Simulation summary

r2SCAN meta-GGA predicts that monoclinic CaY2Se2S2 (space group P2/m) has a net magnetization of 0.00 μB/atom. r2SCAN meta-GGA gives the (120) face of orthorhombic Rb3AuSn4 (space group Pmmn) (remark: may be polar) a specific surface energy of 0.27 J/m². r2SCAN meta-GGA predicts that K3Cu3P2 (space group R-3m) has a volume per atom of 23.2 Å³ per atom. Experiment gives it a volume of 23.53 Å³/atom (diffraction). r2SCAN meta-GGA gives orthorhombic Rb2Au5In3 (space group Ibam) a net magnetization of 0.00 μB/atom. r2SCAN meta-GGA predicts that the (111) face of cubic Pd7Zn (space group Fm-3m) has a specific surface energy of 1.49 J/m². r2SCAN meta-GGA gives orthorhombic CsLi2(OH)3 (space group Cmcm) a calculated electronic band gap of 4.76 eV. r2SCAN+DMFT at 600 K with U = 4.9 eV and a fixed double counting, paramagnetic gives orthorhombic SmVSb3 (space group Pbcm) (u: 4.9, double counting: fixed, bands: r2scan, kelvin: 600) (remark: 4f levels left out; 4f moments left out) a gap in the paramagnetic DMFT spectral function of 0.0 eV, a largest dynamically screened local magnetic moment along a single axis in the paramagnetic phase (DMFT) of 0.71 Bohr magnetons and a maximum root-mean-square z component of the instantaneous local moment in DMFT of 2.04 Bohr magnetons. r2SCAN meta-GGA predicts that TiPN3 (space group C2/c) has a bulk elastic modulus of 233 GPa. a photovoltaic cell's simulation (drift-diffusion, with HSE06's gap and AMSET on r2SCAN's bands) gives AgCd2AlS4 (space group Pmn21) (light: 638, lifetime: 1, gap: HSE06, bands: semilocal) a power conversion efficiency under 638 nm laser illumination of 0.00 %. r2SCAN+DMFT at 600 K with J = 0.38 eV and a fixed double counting predicts that Cu2Sb-type manganese aluminum germanide (space group P4/nmm) (j: 0.38, double counting: fixed, bands: r2scan, kelvin: 600) has a spectral weight on magnetic ions normalised to the total at the poorer edge of the DMFT energy gap, assigned 0 if there is no gap or a broad band sets it of 0.00 %. r2SCAN meta-GGA gives the (11-1) face of M'-yttrium orthotantalate (space group P2/c) a specific surface energy of 0.97 J/m². r2SCAN meta-GGA gives perovskite lanthanum yttriate a calculated density of 6.00 g/cm^3, a signed distance to the hull of all other phases (positive above) of 16 meV/atom and a cohesive energy per atom of 7.08 eV per atom. r2SCAN meta-GGA predicts that orthorhombic Li3Pd4Bi (space group Pmma) has a bulk elastic modulus of 89 GPa. AFQMC on cohesion (against r2SCAN) predicts that TlSbTe2 (space group R-3m) has an AFQMC correction to the cohesive energy of 0.18 eV per atom. r2SCAN meta-GGA predicts that hexagonal Nd10In3Te3 (space group P-62m) has a modulus of rigidity of 31 GPa and a Young's modulus E of 79 GPa. r2SCAN meta-GGA gives orthorhombic Mg2Al4Si5O18 (space group Cccm) a net magnetization of 0.00 μB/atom. AFQMC on cohesion (with the RPA's size correction) predicts that trigonal CaAg2Se2 (space group P-3m1) has an atomisation energy per atom calculated with AFQMC of 3.49 eV per atom and a fraction of the cohesive energy due to electron correlation of 40 %. diffusion Monte Carlo on cohesion (with LDA's fixed nodes) predicts that Mg2Si2As3P (space group C2) has a DMC atomization energy per atom of 3.52 eV per atom. r2SCAN+rVV10 predicts that orthorhombic Rb2SiAs2 (space group Ibam) has a net magnetization of 0.00 μB/atom. r2SCAN+U+rVV10 gives monoclinic CoH6C4O6 (space group P21/c) a volume per atom of 8.7 Å³ per atom. Experiment gives it a volume of 10.01 Å³/atom (298 K, diffraction). r2SCAN+DMFT at 600 K with a fixed double counting, paramagnetic predicts that tetragonal Mn2Ga3 (space group P4/m) has a gap in the paramagnetic DMFT spectral function of 0.0 eV, a maximum root-mean-square z component of the instantaneous local moment in DMFT of 3.15 Bohr magnetons and a largest dynamically screened local magnetic moment along a single axis in the paramagnetic phase (DMFT) of 2.80 Bohr magnetons. r2SCAN meta-GGA gives L21 Co2MnSb a calculated density of 9.18 g/cm^3, a signed distance to the hull of all other phases (positive above) of -9 meV/atom, a cohesive energy per atom of 3.97 eV per atom and a DOS at the Fermi level of 0.20 per eV per atom. HSE06 hybrid DFT gives hexagonal SrScSi4N7 (space group P63mc) a calculated electronic band gap of 4.34 eV. r2SCAN+rVV10 gives monoclinic Fe3CoGa (space group Cm) a calculated density of 8.32 g/cm^3, a signed distance to the hull of all other phases (positive above) of 59 meV/atom, a cohesive energy per atom of 4.68 eV per atom and a DOS at the Fermi level of 0.45 per eV per atom. r2SCAN+U predicts that triclinic V4Mo2O13 (space group P1) has a calculated density of 4.25 g/cm^3 and a signed distance to the hull of all other phases (positive above) of 101 meV/atom. r2SCAN meta-GGA predicts that monoclinic AgAsO2 (space group P21) has a calculated density of 6.03 g/cm^3, a signed distance to the hull of all other phases (positive above) of 71 meV/atom and a cohesive energy per atom of 3.72 eV per atom. r2SCAN+rVV10 gives Cs2PdAs2 (space group Cmcm) (temperature: 300) a c-axis phonon thermal conductivity κph at room temperature (Boltzmann transport equation, r²SCAN meta-GGA) of 1.00 W m⁻¹ K⁻¹. r2SCAN meta-GGA gives the (101) surface of Ni2V4O9 (space group Cc) a specific surface energy of 1.26 J/m². r2SCAN meta-GGA predicts that the (331) face of cubic Cd6MnO8 (space group Fm-3m) has a specific surface energy of 1.34 J/m². r2SCAN meta-GGA gives the (210) face of cubic AgAl5S8 (space group F-43m) a specific surface energy of 0.51 J/m². r2SCAN meta-GGA predicts that YFe4Ge2 (space group Pnnm) has a volume per atom of 15.1 Å³ per atom. r2SCAN meta-GGA predicts that the (11-22) face of trigonal Ti4VGe3 (space group P-31m) has a specific surface energy of 1.94 J/m².